Calculated properties

Crystal; Space group; Case; Functional; Remark; Result; observed
PtNiCu2; P4mm, No. 99; -; r2SCAN-L; doubtful; "spin polarization near the Fermi level -23.64 %; highest spin moment of any atom 0.346 Bohr magnetons"; -
Ba2LaCu5S6; C2/m; Cl substituting for S (3-fold site), 1 in 12; AM05; doubtful: it includes the strain energy of another functional's geometry; substitution energy 0.4 eV; -
Al4NP3; R3m, No. 160; (11-20)-oriented surface, 9.2 Å film; LDA; -; IP 5.7 eV; -
MgZn5O6; C2/m, No. 12; (100)-oriented surface, 6.4 Å film; r2SCAN+D4; -; IP 5.1 eV; -
lanthanum niobate; P21, No. 4; -; RS-DDH; -; "theoretical width of the largest electronic gap close to EF 4.899 eV; theoretical energy gap between occupied and unoccupied states 4.899 eV"; LaNbO4 (monoclinic fergusonite, C2/c): band gap = 4.35 eV (powder, UV-vis diffuse reflectance)
Ag2RhCl6; R-3; sheet, 1 layer; LDA; doubtful; work function φ 6.8 eV; -
HfTi2AlN; Cmcm, No. 63; neutral B interstitial, 30-atom cell, from the pure elements; r2SCAN+SOC; doubtful: it includes the strain energy of another functional's geometry; formation energy 0.7 eV; -
ScZrRuFe; F-43m, No. 216; -; PBEsol+SOC; -; electronic density of states near the Fermi level (within about 0.2 eV) 0.786 states/eV per atom; -